HSE12s run on germanium diselenide (GeSe2) (#166), on the lattice of PtSe2 finished: calculated band gap = 0.00 eV [expt.: unstrained GeSe2 (amorphous): optical gap = 2.2 eV (optical absorption)]
HISS run on bismuth tantalate (BiTaO4) (#88) finished: calculated band gap = 5.20 eV [expt.: BiTaO4 (P-1): band gap = 3.06 eV (powder, UV-vis diffuse reflectance)]
DFT-PBEsol run on RuNiZr4 (#97) finished: calculated band gap = 0.00 eV
hybrid DFT (HSE06) run on NaCl-type barium oxide, at 2 GPa finished: calculated band gap = 3.19 eV [expt.: BaO (Fm-3m) at ambient pressure: band gap = 3.8 eV]
HISS run on Nb5Zr (#65), at 7.5 GPa finished: calculated band gap = 0.00 eV
hybrid DFT (HSE06) run on ScYGe2O7 (#5) finished: calculated band gap = 6.02 eV
hybrid DFT (HSE06) run on Al3CuAs2Se2 (#115) finished: calculated band gap = 2.07 eV
DD-RSH-CAM run on HgTl2SiSe4 (#121), +1.2% shear strain between [110] and [001] finished: calculated band gap = 1.60 eV